{"formula": "Sb4Se3Te3", "sg": "P-1", "case": "(110) surface, 14.0 Å film", "xc": "PBE", "remark": "doubtful: it includes the strain energy of another functional's geometry", "surface energy σ [J/m²]": 0.18}
{"formula": "SiS2-type BeBr2", "xc": "PBE+D3(BJ)", "cell volume per atom [Å3/atom]": 26.4, "measured": "volume = 26.77 Å³/atom (diffraction)"}
{"formula": "HfTiO4", "sg": "I-4m2", "case": "(100) surface, 3.9 Å film", "xc": "r²SCAN", "surface energy σ [J/m²]": 0.84}
{"formula": "ω-Zr", "sg": "No. 191", "case": "substitutional titanium atom (TiZr) (11-fold site), Ti doping level: 5.56%", "xc": "LDA", "a-axis length [Å]": 4.902, "c-axis length [Å]": 3.069, "average bond length at the dopant site (11 nearest neighbors) [Å]": 3.046, "relative change in mean atomic volume [%]": -1.280}